DFT results

* trigonal lead metaantimonate (PbSb<sub>2</sub>O<sub>6</sub>) (space group P-31m): MACE-MPA-0 (machine-learned potential) volume 15.3 Å³/atom; vs experimental value: volume 14.49 Å³/atom (diffraction)
* orthorhombic La<sub>3</sub>Cu (space group Pnma), (001) biaxial strain, ε = -0.75%: r²SCAN volume 31.3 Å³/atom
* orthorhombic carbon ditelluride (CTe<sub>2</sub>) (space group Ibam), 6 GPa: r2SCAN+D3(BJ) volume 21.4 Å³/atom
* Pd2F5 (space group C2/c): PBEsol volume 13.3 Å³/atom
* Ca2BiNbO6 (space group C2/m), -3% uniaxial strain along [010]: HSE06 volume 13.7 Å³/atom
* tetragonal MoRu<sub>4</sub>Ge<sub>3</sub> (space group I4/mmm): PBEsol volume 13.8 Å³/atom
* rhombohedral selenium (Se) (space group R-3m), 1.5 GPa: LDA volume 22.4 Å³/atom; vs experimental value: Se (P21/c) at ambient pressure: volume 29.81 Å³/atom (299 K, diffraction)
* trigonal Sr<sub>6</sub>AgPt (space group P-3): r²SCAN volume 45.2 Å³/atom
* triclinic C<sub>16</sub>H<sub>8</sub>F<sub>6</sub>O<sub>6</sub>S<sub>2</sub> (space group P-1), 0.5 GPa: rVV10 volume 10.7 Å³/atom; vs experimental value: C16H8F6O6S2 (P-1) at ambient pressure: volume 11.34 Å³/atom (100 K, diffraction)
* tetragonal PbHgSe<sub>2</sub> (space group I-42d): LDA volume 32.4 Å³/atom
* rhombohedral CaYSeS (space group R3m): r²SCAN volume 23.3 Å³/atom
* tetragonal FeIr<sub>6</sub>Cu (space group P4/mmm), -3.6% axial strain in the [110] direction: rVV10 volume 14.1 Å³/atom
* cubic Sc<sub>2</sub>RhCu (space group Fm-3m): vdW-DF3-opt1 volume 16.4 Å³/atom
* CuSn2Te3 (space group Immm), +3.6% uniaxial strain along [100]: PET-OMAD-S (machine-learned potential) volume 26.8 Å³/atom
* C7H4Cl2O (space group P21), at 2 GPa: LDA volume 10.2 Å³/atom; vs experimental value: C7H4Cl2O (P21) at ambient pressure: volume 12.56 Å³/atom (120 K, diffraction)
* tetragonal Zr<sub>4</sub>NbC<sub>4</sub> (space group I4/m): r²SCAN volume 14.1 Å³/atom
* CaRhInSn (space group Cmc21), at 2 GPa: PET-MAD-S 1.6 (machine-learned potential) volume 21.5 Å³/atom
* cubic CrMn<sub>2</sub> (space group Fd-3m): MS2 volume 10.8 Å³/atom
* trigonal Nb<sub>3</sub>SnS<sub>5</sub>Se<sub>3</sub> (space group P3m1): rev-vdW-DF2 volume 21.1 Å³/atom
* tetragonal MnPtNi<sub>2</sub> (space group P4/mmm), 2.5 GPa: HSE06 volume 13.1 Å³/atom
* Cu2CdSnS4 (space group Aem2): SevenNet-l3i5 (machine-learned potential) volume 22.0 Å³/atom
* tetragonal Y<sub>2</sub>PtZn (space group P4/mmm): WC volume 21.0 Å³/atom
* monoclinic LiH<sub>3</sub>O<sub>2</sub> (space group C2/m), (001) biaxial strain, ε = -0.75%: HSE06+D3 volume 7.2 Å³/atom; vs experimental value: unstrained LiH3O2 (C2/m): volume 7.59 Å³/atom (diffraction)
* tetragonal Al<sub>2</sub>SnSe (space group I-42d): WC volume 27.2 Å³/atom